DFT results

lead zirconium oxide (No. 38), -1% (001) biaxial strain
functional: PBE
cell volume per atom: 14.8 Å³/atom
lab value: unstrained PbZrO3 (Amm2): volume = 14.36 Å³/atom (diffraction)

NbSrO3 (No. 140), under an applied pressure of 5 GPa
functional: PBE
cell volume per atom: 13.0 Å³/atom
lab value: NbSrO3 (Pnma) at ambient pressure: volume = 13.07 Å³/atom (diffraction)